Experimentally, unstrained C (diamond, Fd-3m) has a highest zone-centre phonon of 1333 cm⁻¹ (single crystal, confocal micro-Raman).
Task: estimate the r2SCAN+rVV10 result for 3R graphite (carbon) ((0001) plane strained biaxially by -2.4%) (remark: without LO-TO splitting).
Answer: ω_max(Γ) 1737 1/cm

Q: What does DFT (PBEsol) give for CdZnS₂ (P3m1)?
A: The atomic volume is 21.9 Å³ per atom.

Q: What does r2SCAN50 give for In₃AlP₃Sb (Pmm2) ((100) plane strained biaxially by +2%)?
A: The theoretical band gap is 3.15 eV.

Q: What does PET-OMat-S (machine-learned potential) give for Fe5Pb (P-3m1) (remark: without LO-TO splitting)?
A: The ω_max(Γ) is 244 1/cm.

Q: What does DFT (LDA) give for SrMgO₂ (P4/nmm)?
A: The formation energy per atom is -3.08 eV per atom.

Q: What does DFT (PBEsol) give for Hf₃ZrO₈ (P4̄3m)?
A: The static ε_r is 35.1.

Q: What does hybrid DFT (HSE06) give for Ga3AlAs2Sb2 (R3m)?
A: The theoretical E_g (direct) is 0.300 eV.

Task: estimate the hybrid DFT (HSE06) result for Pt₆Zn₂N (Fm3̄m).
Answer: D(E) averaged from about 0.2 eV below to about 0.2 eV above E_F 0.472 states/eV per atom

Task: estimate the DFT (r2SCAN) result for Na₃RbAg₂Bi₂ (Pm).
Answer: maximum zone-centre phonon frequency ω_max of the modelled cell 173.7 1/cm

Q: What does SCAN give for Au₃NbSe₄ (P4̄3m)?
A: The theoretical band gap is 0.52 eV.

Q: What does r2SCAN+D3(BJ) give for calcium difluoride (Fm3̄m) ((110) plane strained biaxially by +3%)?
A: The E_strain is 10.98 meV atom⁻¹ and the average of the two in-plane principal stresses (tension taken as positive) is 4.247 GPa.

Q: What does DFT (r2SCAN) give for Pd₃IrGeSi₃ (R3)?
A: The density is 9.757 g/cc, the average nearest-neighbour interatomic distance is 2.506 Å, the lattice constant a is 6.857 Å, the c lattice constant is 8.381 Å and the average Pd-site bond length (13 nearest neighbors) is 2.789 Å.